First-principles data

crystal & symmetry & theory & bulk modulus [GPa] & expt. \\
\hline
rhombohedral MgIn$_{2}$As$_{2}$ & R$\bar{3}$m & r2SCAN+rVV10 & 57 & - \\
spinel CoCr$_{2}$O$_{4}$ & Fd$\bar{3}$m & r²SCAN & 201 & bulk modulus = 209 GPa (powder, synchrotron XRD in diamond anvil cell) \\
rhombohedral NiTh$_{5}$N$_{4}$ & R3m & r²SCAN & 144 & - \\
Co2MnSi & Imm2 & r²SCAN & 167 & - \\
orthorhombic SrAl$_{2}$F$_{8}$ & Cmmm & r2SCAN+rVV10 & 84 & - \\
C$_3$MnTi$_4$ & P6$_3$/mmc & r²SCAN & 139 & - \\
wurtzite HgSe & P63mc & r²SCAN & 50 & HgSe (zincblende, F-43m): bulk modulus = 51.7 GPa \\
hexagonal Mg$_{2}$NiSn & P6$_{3}$/mmc & r²SCAN & 77 & - \\